Simulation summary

WC predicts that Li2MnV3O8 (R3m) (at 8 GPa) has a largest spin moment on one atom of 3.533 μB. PBE predicts that TiVO4 (Pc) (+2.25% biaxial strain in the (001) plane, other dimensions held) has a calculated band gap of 0.00 eV. PBE predicts that La2YTaO7 (Cmmm) has a lattice constant a of 7.576 Å, a lattice constant b of 11.07 Å, a lattice constant c of 3.928 Å, a density of 6.653 g/cm³ and a mean distance to the nearest neighbour of 2.163 Å. MACE-MPA-0 (machine-learned potential) predicts that SiCu3 (Pm-3m) (remark: without LO-TO splitting) has a highest zone-center phonon of 259 cm-1. MS2 gives AgCuIn (I4mm) (remark: doubtful: it includes the strain energy of another functional's geometry) a formation energy of 0.00 eV/atom. PET-OMat-S (machine-learned potential) predicts that Cs3ScCl6 (Fm-3m) has a volume of 38.6 Å³/atom. In experiments on it, the volume is 34.44 Å³/atom (293 K, diffraction). PET-OMat-S (machine-learned potential) gives ordered Sn0.5Ge2.5N4 (Pm) a formation energy of -0.01 eV/atom. r2SCAN gives a 2D form of GaTe an electron effective mass of 0.27 m_e. r2SCAN predicts that ordered Ge0.25Si0.75O2 (P312) (P312 order with 38% unlike pairs) has a density of 2.452 g/cm³, a mean distance to the nearest neighbour of 1.623 Å, a lattice constant a of 5.054 Å and a lattice constant c of 17.44 Å. PBE predicts that SrFe2P4O14 (P-1) (spins alternating (001) planes) has a largest spin moment on one atom of 3.811 μB and an energy relative to the ferromagnetic start of -35.40 meV per Fe atom. r2SCAN+rVV10 gives B2 CoFe (Pm-3m) a formation energy of -0.23 eV/atom. PBEsol predicts that TiTaC2 (C2/m) (+0.75% uniaxial strain along [001]) has a density of states within about 0.2 eV of the Fermi level of 0.288 states/eV per atom, an energy relative to the unstrained cell of 0.806 meV/atom and a uniaxial stress, positive in tension of 3.803 GPa. PBEsol predicts that Hf3ZrO8 (Amm2) (-0.8% uniaxial strain along [100]) has a longest distance from Zr to its first shell of neighbours of 2.078 Å and a mean transverse strain of 0.278 %. PBE gives Ti3Nb2VN6 (Amm2) a volume of 9.8 Å³/atom. PBEsol+D3(BJ) gives Cd3Zn3STe5 (P3m1) a hole mass (harmonic mean over directions) of 0.232 m_e. MS2 predicts that anti-CdCl2-type Cs2O (-3.6% biaxial strain in the (0001) plane) has an electron effective mass of 0.41 m_e. PBEsol+SOC predicts that hcp Au has a calculated band gap of 0.00 eV. When Au (Fm-3m) is measured, the band gap is 0 eV (a metal, no gap). PBEsol predicts that GeFe2O4 (Fd-3m) (-1.2% biaxial strain in the (110) plane) has a density of states within about 0.4 eV of the Fermi level of 0.451 states/eV per atom, a spin polarisation near the Fermi level of -98.87 %, a largest spin moment on one atom of 3.571 μB, an energy relative to the unstrained cell of 2.237 meV/atom and a mean in-plane stress, positive in tension of -2.778 GPa. When GeFe2O4 (Fd-3m) is measured, the ordered moment is 4.05 μB (for Fe, the largest amplitude of a modulated moment, at 1.8 K, by neutron diffraction, on a powder). PBE predicts that Ni3S2 (R32) (+3% biaxial strain in the (0001) plane) has a lattice constant a of 5.895 Å, a lattice constant c of 7.006 Å, a density of 5.676 g/cm³, a mean distance to the nearest neighbour of 2.281 Å, a shortest distance from Ni to its first shell of neighbours of 2.281 Å and a longest distance from Ni to its first shell of neighbours of 2.593 Å. In experiments on unstrained Ni3S2 (heazlewoodite, R32), a = 5.73, c = 7.13 Å and the density is 5.867 g/cm³ (at STP). RPBE gives wurtzite InSb (+1% biaxial strain in the (11-20) plane) a calculated band gap of 0.00 eV. Measurements on unstrained InSb (zincblende, F-43m) find a band gap of 0.18 eV (298 K). r2SCAN+SOC predicts that ordered Au3Sn0.5Ge0.5 (Pmm2) has a density of states within about 0.2 eV of the Fermi level of 0.267 states/eV per atom. PBEsol gives Cs2PbCdCl6 (P4/mmm) a volume of 32.0 Å³/atom. r2SCAN+D3(BJ) gives HfZrCl8 (P2) (+1.5% biaxial strain in the (001) plane) (remark: doubtful) a hole mass (harmonic mean over directions) of 2.059 m_e. LAK predicts that Cr5VC4 (P-3m1) has a density of states within about 0.2 eV of the Fermi level of 0.793 states/eV per atom.